Calculated properties

Q: What does MACE-MPA-0 (machine-learned potential) give for MgLaYO4 (space group I4mm, #107) (remark: without LO-TO splitting)?
A: The ω_max(Γ) is 732 1/cm.

Task: estimate the PBE result for rock-salt TiN (space group Fm-3m).
Answer: B0 279 GPa
Measurements on it find a bulk modulus of 325 GPa (cubic).

Task: estimate the SevenNet-l3i5 (machine-learned potential) result for wurtzite BP.
Answer: volume per atom 11.7 Å³/atom
In experiments on BP (F-43m), the volume is 11.68 Å³/atom (diffraction).

Q: What does PBE give for LaScO3 (space group P3m1, #156)?
A: The orientationally averaged effective hole mass (harmonic average) is 2.005 m0.

Task: estimate the r2SCAN result for Sn3Si4C3Ge4 (space group R3m, #160).
Answer: N(E) within ~0.4 eV of EF 0.250 states/eV per atom

Task: estimate the PBEsol result for Sn9Si3O16 (space group C222).
Answer: orientationally averaged effective hole mass (harmonic average) 1.540 m0

Task: estimate the HSEsol result for Bi2OTe2 (space group P4/nmm, #129).
Answer: calculated bandgap 1.04 eV

Task: estimate the PBE result for BaSrTa2O6 (space group Amm2, #38) (P = 4 GPa) (remark: doubtful).
Answer: density of states at the Fermi energy 0.246 states/eV per atom